Crystal, Space group, System, measured, Theory, Result
LuB3C3, Pm-3n, -, -, r²SCAN, atomic volume 7.8 A^3/atom
Ta4WC3, P63/mmc, -, -, r²SCAN, calculated density 15.23 g/cm3; energy relative to competing phases 156 meV atom⁻¹; cohesive energy (E_coh) 8.30 eV atom⁻¹; electronic DOS g(EF) 0.31 per eV per atom
LuAsTe, P4/nmm, -, -, PBE, atomic volume 24.2 A^3/atom
Tc2Si, I4/mmm, -, -, r²SCAN, net magnetization 0.00 μB per atom
Cd2TeI2, P3m1, -, -, r2SCAN+rVV10, atomic volume 35.5 A^3/atom
ZrPd3Si3, Cmcm, -, "volume = 14.91 Å³/atom (295 K, diffraction)", PBE, atomic volume 15.3 A^3/atom
GeNb3S6, P6_3/mcm, -, volume = 19.47 Å³/atom (diffraction), r²SCAN, atomic volume 19.8 A^3/atom
CsMn4As3, P4/mmm, -, -, a test of r2SCAN+rVV10's magnetic order (no splitting calculated), average altermagnetic spin splitting (HSE06) 0.000 eV
ordered In0.5Al0.5Cl2, P2_1/c, -, -, G0W0 from r2SCAN, calculated difference between the direct and fundamental G0W0 band gaps without excitonic effects 0.03 eV
AuTaCl7, P1, spin-paired calculation, -, r2SCAN+D4, atomic volume 27.9 A^3/atom
CaPd2Sb, Fm-3m, -, -, PBE, net magnetization 0.00 μB per atom
CsTiF4, Cmmm, -, -, r²SCAN, calculated density 3.70 g/cm3; cohesive energy (E_coh) 4.93 eV atom⁻¹
CdNpO4, Cmmm, -, -, r²SCAN, formation energy from the elements -2.48 eV atom⁻¹
Be4BN, I41/amd, -, -, r²SCAN, atomic volume 7.1 A^3/atom
LaEuAl2O6, Fm-3m, -, -, r²SCAN, formation energy from the elements -3.43 eV atom⁻¹
GdMn3V4O12, Im-3, -, -, r2SCAN+U, donor d-state share of the VB top or acceptor d-state share of the CB bottom (whichever is smaller) 1 %
MoRhGe, P-62m, -, -, r²SCAN, formation energy from the elements -0.21 eV atom⁻¹
MnNbSbO6, P-42_1m, -, -, r2SCAN+U, calculated density 5.71 g/cm3; energy relative to competing phases 35 meV atom⁻¹
LiBiSe2, P-3m1, -, -, r2SCANh, calculated minimum direct band gap 1.87 eV; calculated density 6.37 g/cm3
WNiIr2, Pmma, -, -, r²SCAN, formation energy from the elements -0.25 eV atom⁻¹
KIn3S4, I422, -, -, r2SCAN+rVV10, net magnetization 0.00 μB per atom
Co2GaAl4, Cmcm, -, -, r²SCAN, formation energy from the elements -0.37 eV atom⁻¹
TiFe3N, P4/mmm, -, -, PBE, formation energy from the elements -0.56 eV atom⁻¹
FeOsCl8, P2, -, -, r2SCAN with spin-orbit coupling in second variation, orbital magnetic moment of the most magnetic atom (r2SCAN) 0.030 Bohr magnetons
Sr2CoO2Cl2, I4/mmm, -, -, r2SCAN+U, largest local moment 2.48 Bohr magnetons; saturation magnetization 0.00 T; energy of the lowest non-ferromagnetic order relative to the ferromagnetic state -100 meV per magnetic atom
LaGeCl7, P-3, -, -, HSEsol, net magnetization 0.00 μB per atom
Ba2Hg3O4I2, C2/m, -, -, LDA, atomic volume 23.0 A^3/atom
manganese metagermanate ilmenite, -, -, -, HSE06, HSE06 band gap 3.56 eV
TlLaSe2, P6_3/mmc, -, -, HSE06 with spin-orbit coupling, Eg (HSE06+SOC) 2.12 eV; HSE06 spin-splitting energy ΔE at the VBM 0.000 meV; Rashba spin-orbit coupling parameter at the top of the valence band in HSE06 0.00 eV Å; HSE06 spin splitting at the conduction band minimum 0.000 meV; Rashba parameter at the conduction band minimum (HSE06) 0.00 eV Å; HSE06 VBM valley splitting 0.000 meV
Ga2Al4O9, C2/m, -, -, DD-r2SCANH with spin-orbit coupling, calculated bandgap 7.35 eV
MnU2O6, P4_2/mnm, -, -, PBEsol, atomic volume 13.7 A^3/atom
Na2Nb3B10, P6/mmm, -, -, PBE, bulk modulus 154 GPa